First-principles data

Within r2SCAN, rhombohedral Mg1 O6 Pb1 Ti1 Zn1 (R3, rhombohedral) is found to have a mass per unit volume of 6.524 g/cm³, a mean NN distance of 1.969 Å, an a of 5.259 Å, a c-axis lattice parameter of 14.05 Å and a mean Ti-site bond distance (CN = 6) of 1.996 Å. Within r2SCAN, Cu4In3Bi (C2/m) is found to have a mass per unit volume of 8.745 g/cm³, a mean NN distance of 2.608 Å, an a of 10.05 Å, a b-axis length of 8.378 Å, a c-axis lattice parameter of 8.846 Å and an interaxial angle β in the conventional cell of 124.5 °. rhombohedral Co1 Pd3 Pt3 (R3m, rhombohedral) (collinear AFM, moments changing sign from one (11-20) plane to the next) was studied in PBEsol, where its mass per unit volume equals 16.03 g/cm³ and its mean NN distance equals 2.660 Å. Within HSE06, orthorhombic Br4 Hg1 Li2 (Ama2, orthorhombic) is found to have a mass per unit volume of 4.195 g/cm³, a mean NN distance of 2.518 Å, an a of 8.494 Å, a b-axis length of 8.524 Å and a c-axis lattice parameter of 11.68 Å. Within r2SCAN, rhombohedral Ge1 O4 Zr1 (R-3m, rhombohedral) is found to have a mass per unit volume of 6.286 g/cm³, a mean NN distance of 2.093 Å, an a of 3.477 Å, a c-axis lattice parameter of 17.25 Å and a mean Ge-site bond distance (CN = 8) of 2.094 Å. ZrVSe4 (P2/m) was studied in r²SCAN+rVV10, where its mass per unit volume equals 5.519 g/cm³, its mean NN distance equals 2.570 Å, its a equals 6.084 Å, its b-axis length equals 3.614 Å, its c-axis lattice parameter equals 6.270 Å and its interaxial angle β in the conventional cell equals 90.19 °. Within r2SCAN, monoclinic Hg1 Rb2 Se2 (C2/m, monoclinic) is found to have a mass per unit volume of 4.439 g/cm³, a mean NN distance of 2.874 Å, an a of 16.12 Å, a b-axis length of 5.317 Å, a c-axis lattice parameter of 4.625 Å and an interaxial angle β in the conventional cell of 92.44 °. Within r2SCAN, orthorhombic Rh2 Ru3 Sc6 (Immm, orthorhombic) is found to have a mass per unit volume of 6.648 g/cm³, a mean NN distance of 2.742 Å, an a of 4.541 Å, a b-axis length of 6.324 Å, a c-axis lattice parameter of 13.55 Å and a mean Rh-site bond distance (CN = 14) of 2.945 Å. Within r2SCAN, Zr2PtNi3In2 (P-4m2) is found to have a mass per unit volume of 10.07 g/cm³, a mean NN distance of 2.738 Å, an a of 4.484 Å, a c-axis lattice parameter of 6.426 Å and a mean Pt-site bond distance (CN = 8) of 2.791 Å. Within PBEsol, tetragonal Al4 Co1 Gd2 Pb2 (I4/mmm, tetragonal) is found to have a mass per unit volume of 7.946 g/cm³, a mean NN distance of 2.739 Å, an a of 4.310 Å, a c-axis lattice parameter of 20.16 Å and a mean Pb-site bond distance (CN = 9) of 3.056 Å. tetragonal Al1 Cr1 Fe1 (I4mm, tetragonal) was studied in PBEsol, where its mass per unit volume equals 6.538 g/cm³, its mean NN distance equals 2.401 Å, its a equals 2.754 Å, its c-axis lattice parameter equals 9.031 Å and its mean Cr-site bond distance (CN = 12) equals 2.557 Å. Within r2SCAN, rhombohedral La3 O3 Se1 (R-3, rhombohedral) is found to have a mass per unit volume of 5.894 g/cm³, a mean NN distance of 2.513 Å, an a of 7.048 Å, a c-axis lattice parameter of 21.37 Å and a mean Se-site bond distance (CN = 6) of 3.121 Å. Within r2SCAN, tetragonal Ir1 Sr2 (I4/mcm, tetragonal) is found to have a mass per unit volume of 6.729 g/cm³, a mean NN distance of 3.157 Å, an a of 7.417 Å, a c-axis lattice parameter of 6.594 Å and a minimum nearest-neighbour distance for Ir of 3.157 Å. Within HSE06, orthorhombic Hg2 Mg1 S2 Se1 (Cmc2_1, orthorhombic) is found to have a mass per unit volume of 6.050 g/cm³, a mean NN distance of 2.510 Å, an a of 12.53 Å, a b-axis length of 7.264 Å, a c-axis lattice parameter of 6.859 Å and a mean Mg-site bond distance (CN = 4) of 2.512 Å. Cd4STe3 (P3m1) was studied in PBEsol, where its mass per unit volume equals 5.633 g/cm³, its mean NN distance equals 2.704 Å, its a equals 4.480 Å, its c-axis lattice parameter equals 14.66 Å and its mean Cd-site bond distance (CN = 4) equals 2.750 Å. orthorhombic Ag2 Li2 S4 Ti1 (Aem2, orthorhombic) was studied in PBEsol, where its mass per unit volume equals 3.654 g/cm³, its mean NN distance equals 2.361 Å, its a equals 8.183 Å, its b-axis length equals 8.417 Å and its c-axis lattice parameter equals 10.71 Å. Within r2SCAN, trigonal ordered PbZnSe1.75Te0.25 (P3m1, trigonal) is found to have a mass per unit volume of 6.065 g/cm³, a mean NN distance of 2.637 Å, an a of 4.114 Å, a c-axis lattice parameter of 33.08 Å and a mean Pb-site bond distance (CN = 4) of 3.011 Å. orthorhombic ordered SnS0.75Se0.25 (Pmm2, orthorhombic) was studied in r²SCAN+rVV10, where its mass per unit volume equals 5.491 g/cm³, its mean NN distance equals 2.606 Å, its a equals 4.113 Å, its b-axis length equals 4.119 Å, its c-axis lattice parameter equals 11.60 Å and its mean Sn-site bond distance (CN = 5) equals 2.861 Å. Within PBEsol, hexagonal Mn1 Se1 (P6_3/mmc, hexagonal) (remark: not the ground state) is found to have a mass per unit volume of 6.428 g/cm³, a mean NN distance of 2.590 Å, an a of 3.758 Å, a c-axis lattice parameter of 5.657 Å and a mean Se-site bond distance (CN = 6) of 2.590 Å. In experiments on Mn1 Se1 (cubic, Fm-3m), the density is 5.59 g/cm³ (288 K). Within r2SCAN, trigonal Au3 C6 K1 N6 Ni1 (P312, trigonal) is found to have a mass per unit volume of 4.574 g/cm³ and a mean NN distance of 1.464 Å. tetragonal Fe2 K1 Se2 (I4/mmm, tetragonal) was studied in PBEsol, where its mass per unit volume equals 5.166 g/cm³, its mean NN distance equals 2.619 Å, its a equals 3.680 Å, its c-axis lattice parameter equals 14.65 Å and its mean K-site bond distance (CN = 12) equals 3.437 Å. Within r2SCAN, monoclinic Bi1 Ca2 O6 Ru1 (C2/m, monoclinic) is found to have a mass per unit volume of 5.963 g/cm³, a mean NN distance of 2.074 Å, an a of 9.748 Å, a b-axis length of 5.761 Å, a c-axis lattice parameter of 5.754 Å and an interaxial angle β in the conventional cell of 123.1 °. cubic Ba2 Ca1 O6 U1 (Fm-3m, cubic) was studied in HSE06, where its mass per unit volume equals 6.582 g/cm³, its mean NN distance equals 2.284 Å, its a equals 8.683 Å and its mean Ca-site bond distance (CN = 6) equals 2.283 Å. Within PBEsol, orthorhombic Co1 In6 Mn5 (Immm, orthorhombic) is found to have a mass per unit volume of 7.661 g/cm³, a mean NN distance of 2.668 Å, an a of 5.318 Å, a b-axis length of 9.035 Å, a c-axis lattice parameter of 9.226 Å and a mean In-site bond distance (CN = 6) of 2.708 Å. Within PBEsol, trigonal Au1 Co1 Ni8 Sn2 (P3m1, trigonal) is found to have a mass per unit volume of 10.75 g/cm³, a mean NN distance of 2.506 Å, an a of 4.117 Å, a c-axis lattice parameter of 10.13 Å and a mean Co-site bond distance (CN = 8) of 2.517 Å. tetragonal Ga5 Ir1 Ti1 (P4/mmm, tetragonal) was studied in r2SCAN, where its mass per unit volume equals 8.641 g/cm³, its mean NN distance equals 2.591 Å, its a equals 4.164 Å, its c-axis lattice parameter equals 6.524 Å and its mean Ti-site bond distance (CN = 14) equals 2.902 Å. Within HSE06, double perovskite Ba2MgMoO6 is found to have a mass per unit volume of 6.191 g/cm³, a mean NN distance of 2.124 Å, an a of 8.076 Å and a mean Mg-site bond distance (CN = 6) of 2.123 Å. As measured, it has a = 8.084 Å. hexagonal B6 Cr2 Sc1 (P6/mmm, hexagonal) was studied in r2SCAN, where its mass per unit volume equals 4.654 g/cm³, its mean NN distance equals 1.948 Å, its a equals 5.231 Å, its c-axis lattice parameter equals 6.440 Å and its mean Cr-site bond distance (CN = 12) equals 2.337 Å. hexagonal Cu1 In3 Rh1 Y3 Zn1 (P-62c, hexagonal) was studied in r2SCAN, where its mass per unit volume equals 7.279 g/cm³, its mean NN distance equals 2.850 Å, its a equals 7.448 Å, its c-axis lattice parameter equals 8.007 Å and its mean In-site bond distance (CN = 12) equals 3.116 Å. Cs2SnClBr5 (I4mm) was studied in r2SCAN, where its mass per unit volume equals 4.196 g/cm³, its mean NN distance equals 2.864 Å, its a equals 7.703 Å, its c-axis lattice parameter equals 10.93 Å and its mean Sn-site bond distance (CN = 6) equals 2.601 Å. Within PBEsol, cubic Cu1 Ga1 Mn2 (F-43m, cubic) is found to have a mass per unit volume of 8.274 g/cm³, a mean NN distance of 2.512 Å, an a of 5.801 Å and a mean Ga-site bond distance (CN = 8) of 2.512 Å. tetragonal Al8 Cu1 Ga4 Pt1 Y2 (I4/mmm, tetragonal) was studied in r2SCAN, where its mass per unit volume equals 5.421 g/cm³, its mean NN distance equals 2.552 Å, its a equals 5.886 Å, its c-axis lattice parameter equals 16.46 Å and its mean Cu-site bond distance (CN = 8) equals 2.484 Å.